Computed values

## low-cristobalite AlPO4 (space group C222_1)
r2SCAN meta-GGA results
V/N: 14.7 A^3/atom
lab value: AlPO4 (P3121): volume = 12.89 Å³/atom (diffraction)

## tetragonal TiCoAl (space group I4mm), under uniaxial strain of -0.5% in the [001] direction
EAM (force field) results
remark: doubtful: it relaxed to a cell whose proportions differ from the given one's by over 8%
ΔE vs. the undeformed cell: 0.052 meV/atom
tension-positive uniaxial stress: -0.221 GPa

## rhombohedral TeO3 (space group R-3c), biaxially strained by +1.2% in the (0001) plane
DFT (PBEsol) results
ΔE vs. the undeformed cell: 1.100 meV/atom
average of the two in-plane principal stresses (tension taken as positive): 1.458 GPa

## Al4NP2Sb (space group P-4m2)
WC results
calculated Eg (direct): 0.164 eV

## orthorhombic CN2OS2 (space group P2_12_12_1), under 1 GPa
r2SCAN+D3(BJ) results
longest center-to-vertex distance in the O coordination polyhedron: 1.466 Å
relative volume change: -7.163 %

## tetragonal LiSrN (space group P4_2/mmc)
N12-SX results
calculated bandgap: 1.09 eV

## Sc2Ga2InN5 (space group Immm)
r2SCAN meta-GGA results
highest Γ-point phonon frequency of the simulation cell: 678.0 cm^-1

## orthorhombic Ta2PtPd (space group Cmmm)
PET-OMat-S (machine-learned potential) results
enthalpy of formation: -0.48 eV per atom

## CePdP (space group P63/mmc)
DFT (PBEsol) results
density: 7.974 g/cc
⟨dNN⟩: 2.624 Å
length of lattice vector a: 4.148 Å
c-axis length: 7.756 Å
mean bond length between the Ce site and its 12 nearest neighbours: 3.081 Å
lab value: a = 4.251, c = 7.81 Å

## orthorhombic Pb2GeSi7 (space group Imm2)
DFT (PBEsol) results
V/N: 23.5 A^3/atom

## triclinic BaAl2SiSe6 (space group P1)
HSE06 hybrid DFT results
calculated bandgap: 3.30 eV

## monoclinic K2Y2SeS3 (space group Cm)
DFT (PBEsol) results
remark: doubtful: it relaxed to a cell whose proportions differ from the given one's by over 8%
enthalpy of formation: -1.86 eV per atom